r²SCAN-L gives CoPt2PdGe4 [Pm, No. 6] a density of states within about 0.2 eV of the Fermi level of 0.326 states/eV per atom. r2SCAN meta-GGA predicts that Ru3WGe4 [R3, No. 146] has a density of states within about 0.2 eV of the Fermi level of 0.636 states/eV per atom. DFT-LDA predicts that ScGeSbSe4 [R3m, No. 160] has a density of states within about 0.2 eV of the Fermi level of 0.089 states/eV per atom. DFT (PBEsol) gives MnS [P63mc, No. 186] (remark: not the ground state) a density of states within about 0.2 eV of the Fermi level of 0.477 states/eV per atom, a mean Fermi velocity of 1.772 10⁵ m/s, a spin polarisation near the Fermi level of -48.90 % and a largest spin moment on one atom of 4.280 μB. When it is measured, the ordered moment is 5 μB (wurtzite, for Mn). r²SCAN+rVV10 gives CuAu-type NiPt (+3% shear strain between [001] and [100]) a density of states within about 0.2 eV of the Fermi level of 0.990 states/eV per atom, a mean Fermi velocity of 4.135 10⁵ m/s, a spin polarisation near the Fermi level of -61.46 %, a largest spin moment on one atom of 0.938 μB, an energy relative to the unstrained cell of 5.260 meV/atom and a shear stress of 4.340 GPa. Measurements on unstrained Ni0.5Pt0.5 (alloy, Fm-3m) find an ordered moment of 0.28 μB (for Ni, magnetic diffuse neutron scattering). DFT (PBEsol) gives Ti3MoSi4 [Pm, No. 6] (-4.5% biaxial strain in the (001) plane) a density of states within about 0.2 eV of the Fermi level of 0.578 states/eV per atom, an energy relative to the unstrained cell of 57.28 meV/atom and a mean in-plane stress, positive in tension of -13.80 GPa. WC predicts that InGaAsSb [Pmmn, No. 59] (on the lattice of InAlAsSb) (remark: doubtful) has a density of states within about 0.2 eV of the Fermi level of 0.417 states/eV per atom. HLE17 gives Sr4Ag3Sn [Pmm2] a density of states within about 0.2 eV of the Fermi level of 0.699 states/eV per atom. AM05 predicts that MnCu4Hg5 [P4/mmm, No. 123] (+2.4% biaxial strain in the (001) plane) has a density of states within about 0.2 eV of the Fermi level of 0.372 states/eV per atom, a spin polarisation near the Fermi level of -27.56 % and a largest spin moment on one atom of 3.891 μB. r2SCAN meta-GGA predicts that Mo3Rh [Pm-3n, No. 223] has a density of states within about 0.2 eV of the Fermi level of 1.256 states/eV per atom. HSE06+D3(BJ) gives 3R-TaSe2 (at 4 GPa) a density of states within about 0.2 eV of the Fermi level of 0.588 states/eV per atom and a mean Fermi velocity of 3.798 10⁵ m/s. PBEsol+SOC predicts that Co2LiSi [Fm-3m, No. 225] (on the lattice of Co2FeSi) has a density of states within about 0.2 eV of the Fermi level of 0.727 states/eV per atom and a largest spin moment on one atom of 0.000 μB.